Calculated properties

crystal & space group & case & experiment & functional & remark & result \\
\hline
Zn₂STe & P3m1 & - & - & PET-MAD-S 1.6+D3(BJ) (machine-learned potential) & - & bulk modulus 61 GPa \\
HgCd₄Mg₃Se₈ & Pm & under biaxial strain of +1% in the (010) plane & - & revPBE+D3 & - & volume 27 Å³/atom \\
AlGa₂N₃ & Cm & - & AlGa2N3 (alloy, P63mc): band gap = 4.09 eV (film, photoluminescence peak) & revPBE & - & calculated band gap 2.7 eV \\
AlYO₃ & Cm & - & AlYO3 (perovskite, Pnma): formation enthalpy = -1813.4 kJ/mol (298 K) & GGA-PBE & - & energy of formation -3.1 eV/atom \\
BePO₃ & - & nanosheet & - & r2SCAN+D4 & - & ionization energy 6.9 eV \\
ZnMgO₂ & C2/c & - & - & GGA-PBE & doubtful: it includes the strain energy of another functional's geometry & energy relative to the C2/m order -0.071 meV/atom \\
Zn₂Cd₃O₅ & I4/mmm & constrained to the Mg₃Zn₂O₅ lattice & Cd0.6Zn0.4O (alloy, Fm-3m): optical gap = 3.0 eV (film, Transmission and reflection) & HSEsol & - & calculated band gap 1.7 eV \\
TiNbPb₂O₆ & R3m & - & - & r2SCAN+rVV10 & - & density of states within about 0.2 eV of the Fermi level 0.264 states/eV per atom \\
TaNbN₂ & P6̄m2 & - & - & r²SCAN & - & energy of formation -1.4 eV/atom \\
Ti₂Zr₃HfN₆ & Amm2 & under biaxial strain of +1.5% in the (001) plane & - & r²SCAN & - & volume 12 Å³/atom \\
Ti₂AlLiO₆ & Pmm2 & - & - & GGA-PBE & - & volume 13 Å³/atom \\
Ni₂Ca₃O₆ & R3̄c & - & - & r²SCAN & - & largest spin moment on one atom 1.640 μB \\
Cs₂ClBr & Fm3̄m & - & - & SevenNet-l3i5 (machine-learned potential) & - & volume 40 Å³/atom \\
SiGe & Cm & under biaxial strain of +1.2% in the (001) plane & - & Tersoff (force field) & - & volume 22 Å³/atom \\
Bi₂TlRbO₄ & C2 & uniaxial strain ε = -1% along [100] & - & HSE06@PBE & - & calculated band gap 3.1 eV \\
NbZrN₂ & P4/mmm & - & - & revTPSS & - & density of states within about 0.4 eV of the Fermi level 0.417 states/eV per atom \\
Nb3Ru2Al7 & Fmmm & - & - & GGA-PBEsol & - & density 6.061 g/cm³; mean distance to the nearest neighbour 2.719 Å; lattice constant a 5.461 Å; lattice constant b 8.148 Å; lattice constant c 16.50 Å; mean distance from the Ru site to its 12 nearest neighbours 2.784 Å \\
NbTaSi₂ & R3̄m & constrained to the TaMoSi₂ lattice & - & GGA-PBEsol & - & density of states within about 0.2 eV of the Fermi level 0.616 states/eV per atom; mean Fermi velocity 5.194 10⁵ m/s \\
ZrMoN₂ & P6̄m2 & - & - & PET-OMAD-S (machine-learned potential) & - & lowest optical phonon at the zone centre (negative if imaginary) 151.0 cm⁻¹ \\
VTa₂Si₆ & C222 & - & - & PET-OMat-S (machine-learned potential) & without LO-TO splitting & top optical phonon 420 cm-1 \\
Zr₃CN₂ & C2/m & shear strain of +1.8% between the [001] and [010] directions & - & GGA-PBE & - & mean distance to the nearest neighbour 2.295 Å; shortest distance from Zr to its first shell of neighbours 2.285 Å; longest distance from Zr to its first shell of neighbours 2.363 Å \\
TaKS₃ & R3c & - & - & GGA-PBEsol & - & mean electron mass 0.80 m_e \\
Mn₂TiK₆F₁₈ & P3̄m1 & - & - & PBE+U & - & net moment 0.2 μB/atom \\
orthorhombic TaLaO₄ & - & shear strain of +2.4% between the [100] and [010] directions & - & GGA-PBE & - & mean distance to the nearest neighbour 2.037 Å; shortest distance from La to its first shell of neighbours 2.387 Å; longest distance from La to its first shell of neighbours 3.100 Å \\
TaWCo6 & P-6m2 & +1.5% biaxial strain in the (11-20) plane & - & GGA-PBEsol & - & strain normal to the (11-20) plane -1.027 % \\
α-quartz SiO₂ & P3₂21 & - & - & PBEsol+D3(BJ) & doubtful: it includes the strain energy of another functional's geometry & energy relative to the C2/c structure -3.50 meV/atom \\
Fe6CoNi & Amm2 & - & - & EAM (force field) & - & volume 12 Å³/atom \\
Bi₃SbTe₆ & - & nanosheet, ε_biax = +1.6% in plane & - & HSE06@PBE & - & calculated smallest direct gap 1.482 eV \\
B-Nb₂O₅ & C2/c & +2% strain along the [010] axis, no transverse cell relaxation & - & GGA-PBEsol & - & hole mass (harmonic mean over directions) 2.660 m_e \\
TiSiC2 & P3m1 & +2.4% biaxial strain in the (0001) plane & - & GGA-PBE & - & lattice constant a 3.327 Å; lattice constant c 5.007 Å; density 3.459 g/cm³; mean distance to the nearest neighbour 1.935 Å; shortest distance from Si to its first shell of neighbours 1.886 Å; longest distance from Si to its first shell of neighbours 1.977 Å \\
BaCeO2F2 & R3m & -0.5% biaxial strain in the (10-10) plane & - & PET-OMat-S (machine-learned potential) & - & energy relative to the unstrained cell 0.225 meV/atom; mean in-plane stress, positive in tension -0.430 GPa \\
Sn₃SiO₈ & Cmmm & - & - & GGA-PBE & doubtful: it includes the strain energy of another functional's geometry & energy of formation -1.8 eV/atom \\